Simulation summary

| compound | space group | case | method | remark | result | experimental value |
|---|---|---|---|---|---|---|
| Cd<sub>3</sub>Al | P4/mmm | - | DFT-PBE | - | volume 21 A^3/atom | - |
| Hf<sub>9</sub>Co<sub>2</sub>As<sub>4</sub> | P4/mbm | - | DFT-PBE | - | volume 18 A^3/atom | - |
| CdPbSSe | R3m | on the lattice of CdHgSSe | DFT-r2SCAN | - | calculated direct band gap 1.774 eV | - |
| 4H-germanium | P6<sub>3</sub>/mmc | +1.12% shear deformation between [1-100] and [0001] | Tersoff (force field) | - | strain energy 0.476 meV per atom; shear stress τ 0.601 GPa | - |
| RuIr | P4/mmm | - | DFT-r2SCAN | - | softest optical mode frequency at q = 0 (negative if unstable) 151.0 1/cm | - |
| NbW3S3Se5 | Pm | +3.6% biaxial strain in the (001) plane | GFN1-xTB (tight binding) | - | density of states within about 0.4 eV of the Fermi energy 0.303 states/eV per atom; strain energy 25.73 meV per atom; average in-plane stress (σ<sub>xx</sub> + σ<sub>yy</sub>)/2 (tensile > 0) 5.941 GPa | - |
| InAl3O6 | R3 | - | MACE-MPA-0 (machine-learned potential) | - | ΔE<sub>f</sub> -2.8 eV/atom | - |
| SnGeO<sub>4</sub> | Cmmm | +1.5% uniaxial deformation along [100] | AM05 | - | softest optical mode frequency at q = 0 (negative if unstable) 74.55 1/cm | - |
| KCuI<sub>3</sub> | P6<sub>3</sub>/mmc | - | SevenNet-l3i5 (machine-learned potential) | - | volume 36 A^3/atom | - |
| hafnium oxide | P4<sub>2</sub>/nmc | - | DFT-PBE | - | volume 11 A^3/atom | HfO2 (P21/c): volume 11.53 Å³/atom (diffraction) |
| TaNbRu<sub>2</sub> | P4mm | - | r2SCAN+D3(BJ)-ATM | - | calculated bandgap energy 0.0 eV | - |
| Mo<sub>3</sub>VS<sub>8</sub> | P-6m2 | -3% isotropic strain within the (0001) plane | PBE+D3(BJ) | - | magnetization M 0.1 μB per atom | - |
| Fe<sub>2</sub>Co<sub>2</sub>PtNi | P4mm | - | EAM (force field) | - | c<sub>44</sub> 123.1 GPa | - |
| calcium ferrite | Cmcm | +1% uniaxial deformation along [001] | SevenNet-0 (machine-learned potential) | - | strain energy 0.621 meV per atom; σ (uniaxial, tension positive) 1.784 GPa | - |
| Zn3CdSnSiO8 | R3m | - | r2SCAN+D3(BJ)-ATM | - | m<sub>e</sub>* 0.26 m_0 | - |
| TaNbP2 | P3m1 | - | PET-MAD-S 1.6 (machine-learned potential) | without LO-TO splitting | maximum zone-center phonon frequency (no LO-TO splitting) 445 1/cm | - |
| CSi2N4 | P21/m | +2% uniaxial strain along [010] | HSE06@PBE | - | calculated direct band gap 3.616 eV | - |
| W<sub>3</sub>NbS<sub>7</sub>Se | P3m1 | +2% isotropic strain within the (0001) plane | PBE+D3(BJ) | doubtful | density of states within about 0.4 eV of the Fermi energy 0.193 states/eV per atom | - |
| TiPdSi<sub>2</sub> | P2<sub>1</sub>/m | +2.4% isotropic strain within the (100) plane | DFT (LDA) | - | density of states within about 0.2 eV of the Fermi energy 0.350 states/eV per atom; strain energy 9.241 meV per atom; average in-plane stress (σ<sub>xx</sub> + σ<sub>yy</sub>)/2 (tensile > 0) 4.186 GPa | - |
| β-tetraphosphorus pentasulfide | - | - | LAK | doubtful | reciprocal of the direction-averaged inverse hole effective mass 1.619 m_0 | - |
| lithium hydride | Fm-3m | - | GW (G₀W₀@PBE) | - | calculated direct band gap 4.834 eV | - |
| SrLiSn | P6<sub>3</sub>/mmc | +0.5% isotropic strain within the (0001) plane | DFT-PBEsol | - | out-of-plane strain normal to (0001) -0.275 % | - |
| Y<sub>3</sub>Ti<sub>3</sub>Al<sub>2</sub>C<sub>2</sub> | P4mm | - | DFT-PBE | - | density of states within about 0.2 eV of the Fermi energy 0.709 states/eV per atom | - |
| BeZnSeTe | P3m1 | - | DFT-PBEsol | - | calculated density 5.215 g/cm³; mean distance to the closest neighbouring atom 2.398 Å; a-axis length 3.960 Å; c lattice constant 6.588 Å; average nearest-neighbor distance at the 4-coordinate Be site 2.384 Å | - |